DFT results

HSE06 hybrid DFT predicts that HfTa2Nb2C5 in R-3m has a density of states within about 0.4 eV of the Fermi level of 0.237 states/eV per atom.

HSE06 hybrid DFT predicts that a neutral Mo vacancy (site 1 of 2) in TaWMo2N4 in C2 (24-atom cell, from the pure elements) (remark: doubtful: it includes the strain energy of another functional's geometry) has a formation energy of -1.78 eV.

HISS predicts that an InAg$_2$Au$_3$(100) slab in Pmmn (4.8 Å film) has a calculated band gap of 0.00 eV.

HSE06 hybrid DFT predicts that a Ga$_2$Zn$_6$Mg(010) slab in Immm (7.4 Å film) has a work function of 4.25 eV.

DFT-LDA gives a neutral tellurium-on-platinum antisite (next to 3 Se and 3 Te) in PtSeTe in P$\bar{3}$m1 (36-atom cell, from the pure elements) (remark: doubtful: it includes the strain energy of another functional's geometry) a formation energy of 1.41 eV.

HSE06 hybrid DFT predicts that the (100) surface of CaAl2Te4 in P4/nbm (4.0 Å film) has a calculated smallest direct gap of 2.973 eV.

DFT (PBEsol) predicts that zirconium substituting for strontium in Sn$_4$Cu$_3$PdSr$_2$ in C222 (1 in 6) has a substitution energy of 1.50 eV.

EAM (force field) gives a Mo$_4$W$_4$Ta(100) slab in I4/mmm (4.7 Å film) a surface energy of 2.55 J/m².

N12 gives CaCrF6 in R-3 a largest spin moment on one atom of 1.828 μB.

PET-OMat-S (machine-learned potential) predicts that PbSr$_2$Ba$_2$GeS$_8$ in Pm has a highest zone-centre vibration of the computed cell of 374.7 cm⁻¹.

GW (G0W0@PBEsol) gives Be$_2$MgP$_2$ in P$\bar{3}$m1 a calculated smallest direct gap of 3.358 eV.

Experiment gives the (110) surface of InP (F-43m) an ionisation energy of 5.85 eV ((110) face, photoemission). DFT (PBEsol) predicts that the (110) facet of InP (indium monophosphide) (10.4 Å film) has an ionization energy of 5.19 eV.

BLYP predicts that a neutral tantalum monovacancy in NbTaSi$_2$P$_2$ in P4mm (24-atom cell, from the pure elements) (remark: doubtful: it includes the strain energy of another functional's geometry) has a formation energy of 3.17 eV.

HSE06 hybrid DFT gives an Al$_2$Ag$_5$(110) slab in I4/mmm (8.7 Å film) (remark: doubtful) a work function of 4.27 eV.

DFT (PBEsol) predicts that a PtRhMnMg(110) slab in F$\bar{4}$3m (6.5 Å film) has a density of states within about 0.2 eV of the Fermi level of 0.773 states/eV per atom, a spin polarisation near the Fermi level of 36.84 % and a largest spin moment on one atom of 3.866 μB.

PBEsol+DMFT predicts that CoSeS in P2$_1$3 has a largest lasting moment of a d shell in the paramagnet of 0.584 μB and a largest instantaneous moment of a d shell of 1.470 μB.